At the LAK level, the (112̄0) face of trigonal HgZnSeTe (#156) (4.3 Å thick film) shows an electron affinity of 3.55 eV. At the r2SCAN level, the (001) face of B1 magnesium telluride (11.9 Å thick film) shows an electron affinity of 3.99 eV. According to PBEsol, the (100) face of orthorhombic BAl₂P₂As (#44) (9.2 Å thick film) has an electron affinity of 4.73 eV. According to HSE03, the (11-20) surface of InBNP (P3m1) (8.4 Å film) has an electron affinity of 4.15 eV. At the PBE level, the (010) face of orthorhombic Ta₂AsP (#44) (3.4 Å thick film) shows an electron affinity of 4.74 eV. At the PBE+D3(BJ) level, a two-dimensional crystal of monoclinic BiSb₅Te₉ (#8) (1L) shows an electron affinity of 4.20 eV. At the PBE level, the (112̄0) face of trigonal AlYO₃ (#156) (5.0 Å thick film) shows an electron affinity of 2.48 eV. According to PBEsol, the (112̄0) face of rhombohedral Sn₂STe (#166) (4.3 Å thick film) has an electron affinity of 3.70 eV. According to r2SCAN, a two-dimensional crystal of 2H-tungsten disulphide (#194) (3-layer-thick film) has an electron affinity of 4.04 eV. In the lab, WS2 (R3m) shows an electron affinity of 3.62 eV (film, 1 layer, inverse photoemission with UPS). At the r2SCAN level, the (110) face of ZB gallium(III) arsenide (10.0 Å thick film) shows an electron affinity of 4.11 eV. In experiments on it, the electron affinity is 4.07 eV (single crystal, (110) face, photoelectric threshold minus gap). At the rSCAN level, the (112̄0) face of 2H-aluminium phosphide (7.8 Å thick film) shows an electron affinity of 3.95 eV. At the PBEsol level, the (100) face of orthorhombic TiSiO₄ (titanium orthosilicate) (#65) (15.6 Å thick film) shows an electron affinity of 6.57 eV. At the LDA level, the (100) face of orthorhombic Ga₄AlSb₅ (#44) (8.7 Å thick film) shows an electron affinity of 4.14 eV. According to revPBE, the (101̄1) face of ilmenite cadmium titanium oxide (#148) (8.7 Å thick film) has an electron affinity of 2.93 eV. At the PBEsol level, a two-dimensional crystal of monoclinic SnPtS₂Se₂ (#6) (1L) (remark: doubtful) shows an electron affinity of 4.91 eV. According to HSE03, the (110) face of tetragonal TiS₂ (titanium(IV) sulfide) (#122) (9.5 Å thick film) has an electron affinity of 5.00 eV. According to PBE, S_Se⁰ (site 4 of 7) in a sheet of Sn₄SSe₇ (periodic cell with 36 atoms) (remark: doubtful) has an electron affinity of 5.32 eV. At the HSE06@PBE level, the (101̄0) face of wurtzite gallium(III) phosphide (#186) (10.0 Å thick film) shows an electron affinity of 3.52 eV. Measurements on GaP (F-43m) find an electron affinity of 3.75 eV. At the optB86b-vdW level, a two-dimensional crystal of rhombohedral BiSbSeTe₂ (#160) (1L) (remark: doubtful) shows an electron affinity of 4.49 eV. According to r2SCAN+D3(BJ)-ATM, a two-dimensional crystal of TiS₃ (titanium trisulfide) has an electron affinity of 5.04 eV. According to LDA, a two-dimensional crystal of rhombohedral MoSTe (#160) (1L) (remark: doubtful) has an electron affinity of 4.95 eV. According to optB88-vdW, the (010) face of monoclinic AlBN₂ (#8) (5.4 Å thick film) has an electron affinity of 3.29 eV. At the PBE0@PBE level, the (112̄0) face of hexagonal SnSiC₂ (#186) (5.0 Å thick film) (remark: doubtful: the step to a band edge, which was taken from another method's bands, may not hold here) shows an electron affinity of 4.07 eV. According to RPBE+D3, the (110) face of sinoite (disilicon dinitride oxide) (18.8 Å thick film) has an electron affinity of 2.77 eV.